[r2SCAN+rVV10] Ni₂InGe (P2₁/m): shear elastic modulus = 51 GPa, modulus of elasticity in tension = 135 GPa
[r2SCAN+U+rVV10] gillardite (Cu₃Ni(OH)₆Cl₂): shear elastic modulus = 26 GPa, modulus of elasticity in tension = 71 GPa
[r2SCAN+rVV10] CdZnTe2 (I-42d): shear elastic modulus = 19 GPa, modulus of elasticity in tension = 49 GPa
[r2SCAN+rVV10] Ca₄NH₅ (Immm): shear elastic modulus = 31 GPa, modulus of elasticity in tension = 76 GPa
[r2SCAN] Ti₂V₃C₄ (C2/m): shear elastic modulus = 159 GPa, modulus of elasticity in tension = 389 GPa
[r2SCAN] Sc₄Fe₄Ge₇ (I4/mmm): shear elastic modulus = 74 GPa, modulus of elasticity in tension = 182 GPa
[r2SCAN] NaCl-type barium monoxide: shear elastic modulus = 37.3 GPa, modulus of elasticity in tension = 96.1 GPa; vs expt.: shear modulus = 35.4 GPa
[r2SCAN] barium calcium carbonate (BaCa(CO₃)₂) (P2₁/m): shear elastic modulus = 30 GPa, modulus of elasticity in tension = 77 GPa
[r2SCAN] Mn₄N₃ (P4/mmm): shear elastic modulus = 95 GPa, modulus of elasticity in tension = 236 GPa
[r2SCAN+rVV10] Ge5Te6 (R-3m): shear elastic modulus = 10 GPa, modulus of elasticity in tension = 29 GPa
[r2SCAN] YCo3Ni2 (P6/mmm): shear elastic modulus = 43 GPa, modulus of elasticity in tension = 116 GPa
[r2SCAN] Fe5GaAl4 (P4/mmm): shear elastic modulus = 81.4 GPa, modulus of elasticity in tension = 205 GPa
[r2SCAN+rVV10] SbAsSe₃ (Pnma): shear elastic modulus = 12 GPa, modulus of elasticity in tension = 31 GPa
[r2SCAN] Fe₅Co₆Al (Immm): shear elastic modulus = 122 GPa, modulus of elasticity in tension = 304 GPa
[r2SCAN] AgCu₃Se₃ (R3̄): shear elastic modulus = 11 GPa, modulus of elasticity in tension = 31 GPa
[r2SCAN+rVV10] CaAs₂P (P1̄): shear elastic modulus = 31 GPa, modulus of elasticity in tension = 77 GPa
[r2SCAN] HfCu₄Si₂ (P4₂/mnm): shear elastic modulus = 70 GPa, modulus of elasticity in tension = 184 GPa
[r2SCAN] cubic Laves phase CaNi₂: shear elastic modulus = 45 GPa, modulus of elasticity in tension = 117 GPa
[r2SCAN] HfFeGe (P6̄2m): shear elastic modulus = 85 GPa, modulus of elasticity in tension = 213 GPa
[r2SCAN] La₂Rh₂Sn (C2/c): shear elastic modulus = 23 GPa, modulus of elasticity in tension = 64 GPa
[r2SCAN] Fe₃NiSi (P2₁3): shear elastic modulus = 84 GPa, modulus of elasticity in tension = 219 GPa
[r2SCAN] V₄C₃ (Cmmm): shear elastic modulus = 168 GPa, modulus of elasticity in tension = 414 GPa
[r2SCAN] Mg₂Nb₂O₇ (P2₁/c): shear elastic modulus = 70 GPa, modulus of elasticity in tension = 180 GPa
[r2SCAN] Al2CS (I-42d): shear elastic modulus = 74.6 GPa, modulus of elasticity in tension = 186 GPa